Simulation summary

CHfNZr in P3m1
functional: r2SCAN
DOS near E_F (about ±0.2 eV): 0.287 states/eV per atom
average v_F: 5.539 10⁵ m/s
shear modulus (VRH average): 151.6 GPa
E_VRH: 377.0 GPa
elastic stiffness coefficient c11: 479.4 GPa
elastic stiffness coefficient c12: 155.4 GPa

HfN2W in P-6m2
functional: PBEsol
volume per atom: 10.8 Å³/atom

AlIn2P2As in I-4m2
functional: mBJ
conduction-band effective mass: 0.14 m0

zinc selenide, on the lattice of ZnS
functional: PBEsol
harmonic average of the effective mass of holes over crystal directions: 0.249 m0
experimental value: unstrained ZnSe (zincblende, F-43m): hole mass 0.6 m_e (300 K)

β-lithium aluminide, at 10 GPa
functional: r2SCAN
volume per atom: 13.7 Å³/atom

GeMgY in P63/mmc
functional: r²SCAN+D3(BJ)-ATM+SOC
volume per atom: 21.2 Å³/atom

Al2As3B in P3m1, +2.4% shear strain between [1-100] and [0001]
functional: GW (G0W0 from PBE)
calculated smallest valence-to-conduction band gap at the same k-point: 1.028 eV

BeZnSeTe in R3m
functional: MS2
remark: doubtful: it includes the strain energy of another functional's geometry
formation energy from the elements: -0.59 eV atom⁻¹

SbTa3 in Pm-3n
functional: PET-OMAD-S (machine-learned potential)
polycrystalline P-wave velocity: 4.484 km s⁻¹
shear sound speed (polycrystalline): 2.429 km s⁻¹
θ_D from elastic constants: 308.1 K

Al2GaNP2 in Cm
functional: PET-OMat-S (machine-learned potential)
remark: without LO-TO splitting
highest optical phonon frequency at Γ: 615 cm⁻¹

LaNi2P2 in I4/mmm
functional: r2SCAN
volume per atom: 15.4 Å³/atom
experimental value: volume 15.47 Å³/atom (diffraction)

bcc lithium, -4.5% biaxial strain in the (001) plane
functional: PET-MAD-S 1.6 (machine-learned potential)
volume per atom: 21.5 Å³/atom
experimental value: unstrained Li (Im-3m): volume 21.63 Å³/atom (293 K, diffraction)

platinum, +2.4% biaxial strain in the (001) plane, other dimensions held
functional: LDA
calculated electronic band gap: 0.00 eV
experimental value: unstrained Pt (Fm-3m): band gap 0 eV (a metal, no gap)

hafnium disulfide in P21/c
functional: PET-OMAD-S (machine-learned potential)
volume per atom: 19.4 Å³/atom

cubic Laves phase LaAl2 in Fd-3m
functional: r2SCAN
volume per atom: 22.4 Å³/atom

B2 AlIr, at 4 GPa
functional: PBEsol
λ_e-ph: 0.098
mean free path of electrons at 300 K: 118.5 nm

NbPt2 in Immm
functional: LDA
volume per atom: 15.2 Å³/atom
experimental value: volume 15.60 Å³/atom (diffraction)

SrZn5 in P6/mmm
functional: PBEsol
volume per atom: 17.7 Å³/atom
experimental value: SrZn5 (Pnma): volume 19.59 Å³/atom (diffraction)

zinc-blende silver iodide
functional: GFN1-xTB (tight binding)
shear modulus (VRH average): 9.37 GPa
E_VRH: 26.16 GPa
elastic stiffness coefficient c11: 49.87 GPa
elastic stiffness coefficient c12: 37.87 GPa
elastic stiffness coefficient c44: 12.63 GPa
Poisson's ratio (Voigt–Reuss–Hill average): 0.396
experimental value: AgI (β, P63mc): shear modulus 4.4 GPa, Young's modulus 12 GPa, Poisson's ratio 0.4

zinc-blende CdTe in F-43m, at 3 GPa
functional: PBEsol
remark: doubtful
static ε_r: 11.2
experimental value: CdTe (zincblende, F-43m) at ambient pressure: static permittivity 10.2 (300 K)

LaAl2Ge2 in P-3m1, -1% uniaxial strain along [0001]
functional: r2SCAN
DOS near E_F (about ±0.2 eV): 0.341 states/eV per atom
orientationally averaged unscreened plasma frequency: 4.410 eV
in-plane Drude plasma frequency: 5.249 eV
free-carrier plasma energy in the c direction: 1.803 eV
orientation-averaged ρλ product: 18.58 10⁻¹⁶ Ω m²
ρλ perpendicular to the c-axis: 13.44 10⁻¹⁶ Ω m²

lithium oxide in Fm-3m
functional: PBEsol
remark: without LO-TO splitting
highest optical phonon frequency at Γ: 535 cm⁻¹
experimental value: highest zone-centre phonon 520 cm⁻¹ (antifluorite, powder, Raman spectroscopy)

CdSSeZn in R3m
functional: PBEsol0
calculated electronic band gap: 2.79 eV
experimental value: Cd0.5Zn0.5S0.5Se0.5 (wurtzite, P63mc): band gap 2.43 eV (film, 300 K, optical transmission)

MgSc in Pm-3m, on the lattice of MgLa
functional: PBEsol
intrinsic resistivity at 300 K: 53.3 μΩ-cm

rock-salt lanthanum monotelluride in Fm-3m
functional: LDA
B_0: 67 GPa
experimental value: bulk modulus 60.6 GPa

hcp Cd in P63/mmc
functional: PET-OMat-S (machine-learned potential)
volume per atom: 22.7 Å³/atom
experimental value: volume 21.59 Å³/atom (diffraction)

AuCd in P63/mmc
functional: WC
DOS near E_F (about ±0.2 eV): 0.266 states/eV per atom
average v_F: 11.27 10⁵ m/s

CdIn2 in Fm-3m
functional: LDA
elastic stiffness coefficient c44: 7.14 GPa
Poisson's ratio (Voigt–Reuss–Hill average): 0.436
polycrystalline P-wave velocity: 2.792 km s⁻¹
shear sound speed (polycrystalline): 0.941 km s⁻¹
θ_D from elastic constants: 108.5 K

antifluorite magnesium silicide, -1.5% biaxial strain in the (001) plane
functional: SevenNet-l3i5 (machine-learned potential)
strain energy: 2.926 meV per atom
mean biaxial stress (tension positive): -1.478 GPa

zircon-type lutetium phosphate
functional: PBE
volume per atom: 11.8 Å³/atom
experimental value: volume 11.40 Å³/atom (diffraction)

lutetium monosulfide in Fm-3m, on the lattice of LaS
functional: PBEsol
orientation-averaged ρλ product: 10.82 10⁻¹⁶ Ω m²

Ag2MgZn in Fm-3m
functional: LDA
volume per atom: 15.5 Å³/atom
experimental value: volume 16.78 Å³/atom (diffraction)